crystal & space group & case & method & remark & result & measured \\
\hline
Hf2Ag2ZnF14 & C2/m & at 2.5 GPa & r²SCAN & - & longest F–neighbour distance in the first coordination sphere 2.114 Å; volumetric strain -5.326 % & - \\
Ta2ZnC & R-3m & - & GGA-PBEsol & - & mean density of states in a window of roughly ±0.2 eV centred on E_F 0.321 states/eV per atom; average v_F 3.601 10⁵ m/s; arithmetic mean of the Voigt and Reuss shear moduli 100.1 GPa; Young's modulus (Voigt–Reuss–Hill average) 256.7 GPa; stiffness matrix element C11 368.5 GPa; stiffness matrix element C12 137.6 GPa & - \\
BeHgGe2As4 & Aem2 & - & SOGGA11 & doubtful: it includes the strain energy of another functional's geometry & ΔH_f -0.01 eV/atom & - \\
Ag7Cu & Fm-3m & - & r²SCAN & - & mean density of states in a window of roughly ±0.2 eV centred on E_F 0.277 states/eV per atom; arithmetic mean of the Voigt and Reuss shear moduli 38.54 GPa; Young's modulus (Voigt–Reuss–Hill average) 103.4 GPa; stiffness matrix element C11 136.8 GPa; stiffness matrix element C12 95.35 GPa; stiffness matrix element C44 58.34 GPa & - \\
Cu2ZnO4 & I41/a & - & MACE-MPA-0 (machine-learned potential) & - & average volume per atom 10.2 Å^3/atom & - \\
BaSrYTaO6 & I-4 & - & r²SCAN & doubtful & electron effective mass 0.86 m_0 & - \\
C4H8CuN2O4 & P21/c & - & r2SCAN+D3(BJ) & - & average volume per atom 8.1 Å^3/atom & volume = 8.43 Å³/atom (298 K, diffraction) \\
PbRuO3 & P2_1/m & at 8 gigapascals & PBEsol+DMFT & - & long-time d-shell moment in the paramagnet (maximum over sites) 0.092 μ_B; largest instantaneous d-shell magnetic moment 1.492 μ_B & - \\
ScBr2I & C2/m & (001) in-plane biaxial strain of -2.4% & rev-vdW-DF2 & - & directionally averaged hole effective mass (harmonic mean) 0.698 m_0; strain-induced change in total energy 6.148 meV/atom; avg. in-plane stress (+ = tension) -1.229 GPa & - \\
Zn3Hg2S4Se & I-4m2 & - & PET-OMat-S (machine-learned potential) & - & average volume per atom 23.4 Å^3/atom & - \\
InMn4NiSe8 & F-43m & - & optB88-vdW & - & mean density of states in a window of roughly ±0.4 eV centred on E_F 0.752 states/eV per atom; spin polarization near E_F -8.44 %; largest atomic spin magnetic moment 3.307 μ_B & - \\
α-CO & - & -1.2% [001] uniaxial strain & HSE06+D3 & doubtful: the cell may not be fully relaxed & strain-induced change in total energy 0.959 meV/atom; uniaxial stress σ (positive in tension) 0.181 GPa & - \\
C8H8N2O2 & C2/c & at 4.5 gigapascals & r2SCAN+D4 & - & electron effective mass 1.39 m_0 & - \\
Ni4Ru5Cu & P4/mmm & - & r²SCAN & - & density 10.96 g/cm3; avg. NN distance r_NN 2.562 Å; a-axis lattice constant 2.576 Å; lattice parameter c 18.36 Å; average Ru-site bond length (12 nearest neighbors) 2.583 Å & - \\
Au2SnBi & P-3m1 & - & GGA-PBEsol & - & mean density of states in a window of roughly ±0.4 eV centred on E_F 0.402 states/eV per atom; ΔE relative to the P3m1 configuration -0.058 meV/atom & - \\
C6H14N4O4Te2 & P-1 & - & HSE06+D3(BJ) & - & computed band-gap energy 2.62 eV & - \\